We ran DFT (PBEsol) on CuAu-I-type Ga₂SbAs and found that its shear modulus (Hill average) is 35.20 GPa, its Young's modulus (Hill average) is 88.25 GPa, its energy of mixing from GaAs and GaSb in the F-43m structure is 31.09 meV/atom, its longitudinal speed of sound in a polycrystal is 4.420 km/s, its transverse speed of sound in a polycrystal is 2.540 km/s and its elastic Debye temperature is 285.1 K.

We ran DFT (PBE) on an atomically thin sheet of MgGeTi₂O₆ (remark: doubtful: it includes the strain energy of another functional's geometry) and found that its formation energy is -2.49 eV/atom.

We ran r2SCAN meta-GGA on a neutral v(Zn) center in ZnCdO₂ (No. 115) (pure-element reservoirs, 32-atom supercell) (remark: doubtful: it includes the strain energy of another functional's geometry) and found that its formation energy is 6.01 eV.

We ran r2SCAN meta-GGA on F substituting for O (site 1 of 3) in ScLuAl2O6 (P-3m1) (1 in 18) and found that its net spin moment of the cell is 0.938 μB and its largest spin moment on one atom is 0.166 μB.

We ran DFT (PBE) on Ta2AsP (Imm2) and found that its volume is 16.7 Å³/atom.

When a neutral N interstitial in Al5GaN6 (P31m) (36-atom cell) is calculated with r2SCAN meta-GGA, the net spin moment of the cell is 1 μB and the largest spin moment on one atom is 0.452 μB.

When the (112̄0) surface of w-InN (thickness t = 3.6 Å) is calculated with HSEsol, the ionization energy is 6.13 eV.

When a neutral v(Al) center in AlScN₂ (No. 123) (32-atom host supercell) is calculated with r2SCAN meta-GGA, the largest spin moment on one atom is 0.099 μB.

We ran DFT (PBEsol) on the (100) surface of TaPO₅ (No. 129) (thickness t = 6.5 Å) and found that its computed smallest direct gap is 3.126 eV.

We ran r2SCAN meta-GGA on CdMgSSe (No. 156) and found that its volume is 25.8 Å³/atom.

When a neutral v(W) center (site 1 of 2) in MoWTe₄ (No. 6) (pure-element reservoirs, 24-atom supercell) is calculated with vdW-DF-C09 (remark: doubtful: it includes the strain energy of another functional's geometry), the formation energy is 1.55 eV.

When Cd substituting for Ga in InGaO3 (P63/mmc) (1 in 6) is calculated with vdW-DF-C09, the computed widest gap near the Fermi level is 1.014 eV and the computed gap between filled and empty levels is 0.000 eV. Experimentally, undoped InGaO3 (β-Ga2O3 type, C2/m) has a band gap of 3.3 eV (approximate).

When Ti₂ZrSr₃O₉ (No. 147) is calculated with DFT (PBEsol), the lattice constant a is 5.602 Å and the lattice constant c is 6.885 Å.

When the (001) surface of PdAu2 (Cmcm) (6.2 Å film) is calculated with DFT-LDA (remark: doubtful: it includes the strain energy of another functional's geometry), the surface energy is 1.89 J/m2.

When a C(P) center in B₂PN (No. 115) (1 out of 8) is calculated with r2SCAN meta-GGA (remark: doubtful), the substitution energy is -0.23 eV.

When the (010) surface of MoTiP₂ (No. 44) (thickness t = 8.2 Å) is calculated with DFT-LDA, the work function is 4.80 eV.

We ran DFT-LDA on the (100) surface of Ni₂KSe₂ (No. 139) (thickness t = 7.7 Å) and found that its work function is 4.05 eV.

When SnNb₃ (No. 221) is calculated with DFT (PBEsol), the lattice constant a is 4.170 Å, the density is 9.102 g/cm³, the mean distance to the nearest neighbour is 2.949 Å and the shortest distance between two atoms is 2.949 Å. Measurements on SnNb3 (Cr3Si type, Pm-3n) find a density of 8.92 g/cm³ (from X-ray cell, X-ray density).

We ran DFT (PBE) on the (010) surface of ZrHfO₄ (No. 7) (thickness t = 15.1 Å) and found that its electron affinity is 3.52 eV.

When CaFCl (No. 156) is calculated with PBE+D3(BJ), the volume is 20.1 Å³/atom. Experimentally, CaFCl (P4/nmm) has a volume of 17.23 Å³/atom (diffraction).

When the (112̄0) surface of AlGaInAs₃ (No. 156) (thickness t = 8.1 Å) is calculated with MACE-MPA-0+D3(BJ) (machine-learned potential), the surface energy is 0.73 J/m2.

When a Nb(Ta) center in Ta₂Si (No. 140) (1 out of 16) is calculated with DFT (PBE), the density of states within about 0.4 eV of the Fermi level is 0.606 states/eV per atom.

We ran DFT (PBEsol) on Sn2Ge4TeSe5 (P1) and found that its energy of mixing from SnGe2Te3 and SnGe2Se3 in the Cm structure is 4.524 meV/atom.

When TiAl2N3 (Pmmn) is calculated with PBE+rVV10L, the density of states within about 0.4 eV of the Fermi level is 0.169 states/eV per atom.